First-principles data

LiAuSn [P63/mmc] by GGA-PBEsol => volume 19.0 Å³/atom; vs observed: volume = 19.01 Å³/atom (diffraction)
Al2SSe2 [Cc, no. 9], -1% isotropic strain within the (010) plane by DD-r2SCANH => theoretical smallest direct gap 4.473 eV
A15 vanadium-gallium by PET-OMat-S (machine-learned potential) (remark: without LO-TO splitting) => top optical phonon 242 cm-1
ScCu4In [F-43m, no. 216] by PET-OMAD-S (machine-learned potential) => lowest optical phonon at the zone centre (negative if imaginary) 93.34 cm⁻¹
Ti2Nb2Ru [R-3m] by r2SCAN+SOC => density of states within about 0.2 eV of the Fermi level 1.094 states/eV per atom
Fr2LaInI6 [Fm-3m] by r²SCAN => energy of formation -1.65 eV/atom
CdSnTeO6 [P312, no. 149] by r²SCAN => volume 12.9 Å³/atom
InB3As2SbP [Pm, no. 6] by LDA => volume 18.1 Å³/atom